GGA-PBEsol gives the (010) surface of Ge2BiSbTe5 (Cm) (12.1 Å film) an electron affinity (EA) of 4.10 eV.

GGA-PBEsol gives a (112̄0)-oriented trigonal SnSi₂Ge₃ surface (P3m1) (film thickness: 6.1 Å, termination: H) an ionization potential of 4.67 eV.

LAK gives a (112̄0)-oriented rhombohedral ordered Cd₀.₅Hg₀.₅S surface (R3m) (8.4 Å thick film) a calculated E_gap of 1.56 eV.

GGA-PBE predicts that a neutral Si vacancy (next to 1 Ge and 3 Si) in Si7Ge (P-43m) (32-atom cell) has an average nearest-neighbor outward relaxation at the defect site of -0.116 Å and a maximum host-atom displacement of 0.293 Å.

HSE06@PBE gives a (112̄0)-oriented hexagonal YNbN₂S surface (P6̄m2) (5.5 Å thick film) a calculated E_gap of 2.11 eV.

PET-OMat-S (machine-learned potential) gives a neutral N interstitial in YScN2 (P4/mmm) (32-atom cell, from the pure elements) a formation enthalpy of 1.78 eV.

GGA-PBEsol gives the (111) surface of L12 TiZn3 (Pm-3m) (11.1 Å film) an average DOS within approximately ±0.2 eV of the Fermi level of 0.824 states/eV per atom.

MEAM (force field) gives a (110)-oriented D03 Fe₃Ni surface (7.9 Å thick film) a surface energy γ of 2.21 J/m^2.

HSE06@PBE predicts that a sheet of rhombohedral PbBr₂ (lead dibromide) (R3̄m) (layer count 1) has a calculated smallest direct gap of 4.030 eV. Measurements on bulk PbBr2 (Pnma) find a band gap of 4.1 eV (8 K, two-photon excitation spectroscopy).

GGA-PBEsol gives a (010)-oriented orthorhombic Lu₂YN₃ surface (Immm) (4.8 Å thick film) an electron affinity (EA) of 2.31 eV.

HSE06@PBE gives a (110)-oriented thortveitite-type cadmium diarsenate surface (11.1 Å thick film) an electron affinity (EA) of 5.14 eV.

LDA gives a Bi-for-Pb substitution in tetragonal In₄Sn₃Pb (I4̄2m) (site fraction 1/4) an average DOS within approximately ±0.4 eV of the Fermi level of 0.522 states/eV per atom.